Crystal; Symmetry; Case; Method; Remark; Calculated band-gap energy [eV]; experiment
Pt2Ni5Ga2; No. 12; (001) facet, 11.0 Å film; HSE12s; -; 0.00; -
RuRh2Ga3; P4/mmm; (110) surface, 8.5 Å film; HISS; -; 0.00; -
Ta4WMo; -; (110) film, about 9 Å thick; HSE06; -; 0.00; -
NbCu2; P6/mmm; (11-20) surface, 8.5 Å film; HSE06; -; 0.00; -
Y3Al; No. 221; (111) facet, 10.9 Å film; HSE06; -; 0.00; -
Cr2Ag2SbS6; No. 12; (010) facet, 16.1 Å film; PBEsol; -; 0.42; -
Y5PtS4; No. 139; (100) facet, 5.9 Å film; r2SCAN; -; 0.00; -
TiNbGe; I4/mmm; (100) surface, 11.2 Å film; r2SCAN; -; 0.00; -
Y3Zn2Ga; No. 12; -; r2SCAN+SOC; -; 0.00; -
YAgS2; -; (001) film, about 12 Å thick (on the ordered crystal's own axes), with Se for the outermost S; HISS; -; 3.13; -
CaPt3Al2; No. 191; -; HSE06; -; 0.00; -
Sc4Co2Au; -; (0001)-oriented slab, about 14 Å thick (on the ordered crystal's own axes), with Y for the outermost Sc; r2SCAN; -; 0.00; -
SrAuBiSe3; No. 11; (110) facet, 10.8 Å film; HISS; -; 1.18; -
NiCo2Se4; No. 12; (010) facet, 7.1 Å film; LDA; -; 0.00; -
Ge3C; No. 166; (11-20) facet, 7.3 Å film; PBEsol; -; 0.00; -
Ag7Cu2; No. 12; (100) facet, 4.3 Å film; HSE06; -; 0.00; -
Co3B; No. 62; (100) facet, 5.1 Å film; HSE06; -; 0.00; bulk Co3B (Pnma): band gap = 0 eV (a metal, no gap)
Mg2CdZnSe4; No. 8; (010) facet, 10.4 Å film; LDA; -; 2.11; -
Ag2In3; C2/m; (100) surface, 9.0 Å film; r2SCAN; -; 0.00; -
HfPd8Al2; No. 71; (001) facet, 12.2 Å film; HSE06; -; 0.00; -
rock-salt ScAs; -; -; LDA; -; 0.00; band gap = 0 eV (metallic, no gap)
Al2W5; No. 166; -; rMS-RPBEl; -; 0.00; -
PbSnS3; No. 62; -; HISS; -; 1.74; band gap = 1.05 eV (orthorhombic)
NbRuCo; -; (11-20)-oriented slab, about 8 Å thick, with Ni for the outermost Co; optPBE-vdW; -; 0.00; -
Hg2Zn8S2Te3Se5; No. 5; -; HSE06; -; 1.49; -
AgCu3; -; (110)-oriented slab, about 8 Å thick ({100} on the underlying cubic axes); rev-vdW-DF2; -; 0.00; -
Fe3GaAl2; No. 123; -; HISS; -; 0.00; -
Cu2CdGeS3Te; Cm; (010) surface, 11.9 Å film; HISS+SOC; -; 2.38; -
YbCu2Si2; I4/mmm; (100) surface, 5.9 Å film; HISS; -; 0.00; bulk YbCu2Si2 (ThCr2Si2 type, I4/mmm): band gap = 0 eV (a metal, no gap)
TaNiP; No. 62; -; r2SCAN; -; 0.00; -
Nb3Cr; No. 225; -; AM05; -; 0.00; -
Tl2ReCl6; Fm-3m; (111) surface, 22.5 Å film; HSE06; not the ground state; 2.66; -